Computed values

Formula  Space group  System  Theory  Remark  Result  measured
Zn5Se4Te  I-4m2, tetragonal  -1% biaxial strain parallel to (100)  GGA-PBE  -  theoretical band gap Eg 0.90 eV  -
β-cobalt aluminide  -  -  DFT-LDA  -  bulk modulus 208 GPa  bulk modulus 162 GPa
ScBO3  Pmmn  -  GGA-PBE  -  theoretical direct band gap 3.329 eV  -
SnSiC2  P3m1, trigonal  under biaxial strain of -2.25% in the (0001) plane, other dimensions fixed  MACE-MPA-0 (machine-learned potential)  -  min. optical phonon freq. at Γ (imag. as negative) 151.8 cm-1  -
Ge2V2Te5  P-3m1, trigonal  ordered, space group P-3m1, 43% unlike pairs  r²SCAN+rVV10  doubtful: it includes the strain energy of another functional's geometry  total energy minus that of the P-3m1 configuration in which 29% of pairs are unlike -25.60 meV atom⁻¹  -
Fe8Co3Si5  Pm-3m  -  GGA-PBE  -  volume per atom 10.7 A^3/atom  -
SbAlO3  P4mm, tetragonal  -  rev-vdW-DF2  -  density ρ 5.663 g cm⁻³; ⟨dNN⟩ 1.912 Å; unit-cell edge length a 3.590 Å; unit-cell parameter c 4.475 Å; mean distance between the aluminum site and the 5 closest atoms 1.862 Å  -
mercury zinc telluride HgZnTe2  P3m1, trigonal  -  GGA-PBE  doubtful: it includes the strain energy of another functional's geometry  enthalpy of formation -0.28 eV per atom  -